DFT results

Task: estimate the r²SCAN+rVV10 result for orthorhombic C4H7AsO2S2 (P2_12_12_1).
Answer: formation energy -0.3 eV/atom

Task: estimate the r2SCAN meta-GGA result for rhombohedral Ga4CdAs4S (R3m).
Answer: formation energy -0.5 eV/atom

Q: What does r²SCAN+rVV10 give for La3B2N4 (Immm)?
A: The formation energy is -1.6 eV/atom.

Task: estimate the r2SCAN meta-GGA result for tetragonal NaAlSe2 (sodium aluminum selenide) (I4/mcm).
Answer: formation energy -1.2 eV/atom

Q: What does r2SCAN meta-GGA give for cubic intermetallic AuCd3 (Pm-3m)?
A: The formation energy is -0.1 eV/atom.

Task: estimate the r²SCAN+D4 result for SbP (R3m).
Answer: formation energy 0.1 eV/atom

Task: estimate the r2SCAN meta-GGA result for tetragonal ThMn2Si2 (thorium manganese silicide) (I4/mmm).
Answer: formation energy -0.6 eV/atom

Q: What does r2SCAN meta-GGA give for tetragonal intermetallic MgZn2 (I4_1/amd)?
A: The formation energy is 0.0 eV/atom.
As measured, MgZn2 (P63/mmc) has a formation enthalpy of -0.143 eV/atom (298 K, acid solution calorimetry).